Simulation summary

[LDA] NaCl-type ScS, at 7.5 GPa: computed energy gap = 0.00 eV [observed: ScS (Fm-3m) at ambient pressure: band gap 0 eV (metallic, no gap)]
[PBEsol] antifluorite Na2Te, -0.8% biaxial strain in the (001) plane: directionally averaged hole effective mass (harmonic mean) = 0.615 mₑ, strain-induced change in total energy = 0.809 meV per atom, mean in-plane stress (negative in compression) = -0.308 GPa
[PBE+rVV10L] AlB2-type TaB2 in P6/mmm: in-plane ρλ product = 5.876 10⁻¹⁶ Ω m², product of resistivity and electron mean free path along the c direction = 5.673 10⁻¹⁶ Ω m²
[PET-OMAD-S (machine-learned potential)] Ta3NbC4 in I4/mmm: lowest q = 0 optical phonon frequency ν_opt (minus sign if imaginary) = 75.63 cm-1
[PBEsol] AlSb in F-43m, at 0.5 GPa: a = 6.137 Å, D_calc = 4.275 g/cm3, nearest-neighbor distance averaged over all atoms = 2.657 Å, shortest bond length from Al to its first coordination sphere = 2.657 Å, longest Al–neighbour distance in the first coordination sphere = 2.657 Å, change in cell volume = -0.897 % [observed: AlSb (cubic, F-43m) at ambient pressure: density 4.26 g/cm³ (298 K); AlSb (zinc blende, F-43m) at ambient pressure: a = 6.135 Å]
[PBEsol] trigonal TiRuCN in P3m1: density of electronic states g(E) within roughly 0.2 eV on either side of the Fermi level = 0.464 states/eV per atom, average band velocity magnitude at EF = 2.983 10⁵ m/s, directionally averaged bare plasma frequency = 3.519 eV, Drude plasma frequency for light polarized in the basal plane = 4.241 eV, ħω_p,c = 1.085 eV, orientationally averaged ρλ figure of merit = 14.48 10⁻¹⁶ Ω m²
[SCAN] zinc-blende CdSe in F-43m: mean atomic volume = 28.6 A^3/atom [observed: CdSe (P63mc): volume 28.05 Å³/atom (diffraction)]
[WC] cubic SrSe in Fm-3m, on the lattice of SrS: computed energy gap = 1.75 eV [observed: unstrained SrSe (NaCl type, Fm-3m): optical gap 3.73 eV (300 K, absorption edge)]
[PBE] Na2HgSe2 in I4/mmm: mean atomic volume = 30.9 A^3/atom
[LDA] cubic Na2O in Fm-3m: mean atomic volume = 13.3 A^3/atom [observed: volume 14.25 Å³/atom (diffraction)]
[PBEsol] tetragonal ordered K0.75Na0.25MgSb in I4mm: mean atomic volume = 30.4 A^3/atom
[PET-OMAD-S+D3(BJ) (machine-learned potential)] cubic BaCl2 in Fm-3m: direction-averaged lattice contribution to the thermal conductivity at 300 K = 3.377 W/mK, isotropic average of the lattice thermal conductivity tensor at 300 K in the absence of isotopic disorder = 3.407 W/mK